Calculated properties

- skippenite (Bi2Se2Te), +3.6% uniaxial strain along [0001]: HSEsol calculated direct band gap 1.486 eV, 50th-percentile optical transition energy 2.921 eV; vs measured: unstrained Bi2Se2Te (alloy, R-3m): band gap = 0.25 eV (ARPES at 10-80 K)
- D022 VAl3 (I4/mmm), +2.4% shear strain between [100] and [001]: WC calculated E_g 0.0 eV
- orthorhombic PbLa2O4 (Cmcm, orthorhombic): DFT (PBEsol) calculated E_g 2.7 eV
- cubic NiW3 (Fm-3m, cubic): DFT (PBEsol) (remark: without LO-TO splitting) highest phonon wavenumber at q = 0 (without LO–TO splitting) 193 cm^-1